Computed values

Task: estimate the DFT-PBE result for LiSrAl (P-6m2, hexagonal).
Answer: calculated electronic band gap 0.00 eV

Task: estimate the DFT-HSE06 result for RbTaO3 (R3m).
Answer: calculated electronic band gap 3.89 eV

Task: estimate the DFT-PBEsol result for Ga2SnO4 (Ama2).
Answer: calculated electronic band gap 2.94 eV

Q: What does r2SCAN+rVV10 give for Pb2P2S6 (P2_1/c, monoclinic)?
A: The calculated electronic band gap is 2.49 eV.
When it is measured, the band gap is 2.6 eV.

Task: estimate the DFT-HSE06 result for Cs2Se2O5 (C2/c).
Answer: calculated electronic band gap 4.88 eV

Q: What does r2SCAN+rVV10 give for CsGa2I7 (C2, monoclinic)?
A: The calculated electronic band gap is 2.94 eV.

Q: What does G0W0 with spin-orbit coupling give for KTlO2 (R-3m)?
A: The calculated electronic band gap is 2.19 eV.

Q: What does DFT-HSE06 give for RbYS2 (R-3m, rhombohedral)?
A: The calculated electronic band gap is 3.26 eV.
Experimentally, RbYS2 (R-3m) has a band gap of 4.04 eV (doped, band edge in photoluminescence excitation).

Q: What does DFT-HSE06 give for Li2CuBN2 (P42/mnm)?
A: The calculated electronic band gap is 3.41 eV.

Q: What does DFT-r2SCAN give for LiMn2CuAs2 (Ibam)?
A: The calculated electronic band gap is 0.55 eV.

Task: estimate the DFT-HSE06 result for Mg2P2Se6 (R-3, rhombohedral).
Answer: calculated electronic band gap 3.01 eV

Q: What does r2SCAN+rVV10 give for Ba3AsBr3 (Pmmm, orthorhombic)?
A: The calculated electronic band gap is 1.42 eV.

Task: estimate the DFT-r2SCAN result for RbTlWO4 (C2/c, monoclinic).
Answer: calculated electronic band gap 4.22 eV

Task: estimate the DFT-r2SCAN result for MgSn4O2(BO3)2 (P-4, tetragonal).
Answer: calculated electronic band gap 2.37 eV

Task: estimate the an optimally tuned hybrid with spin-orbit coupling result for Na5S2Br (P3m1, trigonal).
Answer: calculated electronic band gap 4.59 eV

Q: What does DFT-HSE06 give for MnSiP (Aea2)?
A: The calculated electronic band gap is 1.01 eV.

Q: What does DFT-HSE06 give for K2AuOH (P2_1/m, monoclinic)?
A: The calculated electronic band gap is 2.73 eV.

Task: estimate the DFT-HSE06 result for GeSeS (Pmmn, orthorhombic).
Answer: calculated electronic band gap 1.04 eV

Q: What does DFT-r2SCAN give for LiCa2BC2 (P4/mbm, tetragonal)?
A: The calculated electronic band gap is 0.00 eV.

Q: What does DFT-HSE06 give for alpha-LiMgP?
A: The calculated electronic band gap is 2.16 eV.
When LiMgP (F-43m) is measured, the band gap is 2.3 eV (cubic MgAgAs type (C1b, half-Heusler), powder, 300 K, UV-Vis diffuse reflectance).

Q: What does DFT-r2SCAN give for LiTi6Nb3O20 (Cmm2)?
A: The calculated electronic band gap is 2.33 eV.

Task: estimate the DFT-HSE06 result for TlI2 (P-1, triclinic).
Answer: calculated electronic band gap 1.52 eV

Task: estimate the r2SCAN+rVV10 result for LiAuSn (P6_3/mmc, hexagonal).
Answer: calculated electronic band gap 0.00 eV

Q: What does DFT-PBEsol give for Ca2Pd3Sb (R-3m, rhombohedral)?
A: The calculated electronic band gap is 0.00 eV.

Task: estimate the r2SCAN+rVV10 result for BSeBr (Cc, monoclinic).
Answer: calculated electronic band gap 2.27 eV

Q: What does DFT-HSE06 give for RbCrSnS4 (Pm, monoclinic)?
A: The calculated electronic band gap is 2.03 eV.

Q: What does G0W0 with spin-orbit coupling give for Ge3Si2H2I2 (P-3m1, trigonal)?
A: The calculated electronic band gap is 2.01 eV.

Task: estimate the DFT-HSE06 result for TaI2BrF6 (P1, triclinic).
Answer: calculated electronic band gap 2.67 eV

Task: estimate the DFT-PBEsol result for SrCaAu2 (Fm-3m).
Answer: calculated electronic band gap 0.00 eV

Q: What does DFT-HSE06 give for CsZnScS3 (Cmcm)?
A: The calculated electronic band gap is 3.18 eV.

Q: What does DFT-HSE06 give for TlAgSb2Te4 (C2/m)?
A: The calculated electronic band gap is 0.19 eV.

Task: estimate the DFT-HSE06 result for Zn2Si2O3(BO3)2 (P2_1, monoclinic).
Answer: calculated electronic band gap 5.92 eV